First-principles data

- orthorhombic TcPt₃O₆ (space group Cmmm): rev-vdW-DF2 volume per atom 11.5 Å^3/atom
- tetragonal Ag₄Ga₃ (space group I4mm): DFT (PBEsol) volume per atom 16.7 Å^3/atom
- chalcopyrite copper aluminum selenide (space group I4̄2d), -1% strain applied along the [001] axis: DFT (PBEsol) volume per atom 21.3 Å^3/atom; vs experiment: unstrained CuAlSe2 (I-42d): volume = 21.54 Å³/atom (diffraction)
- C2H8Cl2N4O2Zn (space group P-1): MACE-MPA-0+D3(BJ) (machine-learned potential) volume per atom 11.5 Å^3/atom
- trigonal Cs₂MnF₆ (caesium hexafluoromanganate(IV)) (space group P3̄m1), +1% (0001) biaxial strain: DFT-LDA volume per atom 16.2 Å^3/atom
- CoSnO3 (space group R-3): PET-OMat-S (machine-learned potential) volume per atom 11.8 Å^3/atom
- trigonal Y₃Zn₂Ga (space group P3̄m1), +2.4% (0001) biaxial strain: r2SCAN+SOC volume per atom 23.6 Å^3/atom
- monoclinic Sc₃Pd₄Zn₂ (space group C2/m): hybrid DFT (HSE06) volume per atom 17.0 Å^3/atom
- TiMn4Mo (space group F-43m): hybrid DFT (HSE06) volume per atom 12.0 Å^3/atom
- tetragonal Ni₅GaSi (space group P4/mmm): DFT (r2SCAN) volume per atom 11.5 Å^3/atom
- orthorhombic BaSr₃Cd₄Bi₄S₂ (space group Amm2), at 6 gigapascals: PET-OMAD-S (machine-learned potential) volume per atom 27.5 Å^3/atom
- orthorhombic SnGe₃Se₃Te (space group Amm2), +2% (100) biaxial strain: hybrid DFT (HSE06) volume per atom 25.8 Å^3/atom
- Y2TaNbO8 (space group Pnc2), at 12 GPa: DFT (PBEsol) volume per atom 11.9 Å^3/atom
- orthorhombic Sn₃GeO₈ (space group Immm): DFT (r2SCAN) volume per atom 11.4 Å^3/atom
- orthorhombic Sr₅Se₂S₂Te (space group Immm): DFT (PBEsol) volume per atom 29.9 Å^3/atom
- cubic TiCo₄Pt (space group F4̄3m), -0.5% (111) biaxial strain: DFT-LDA volume per atom 11.4 Å^3/atom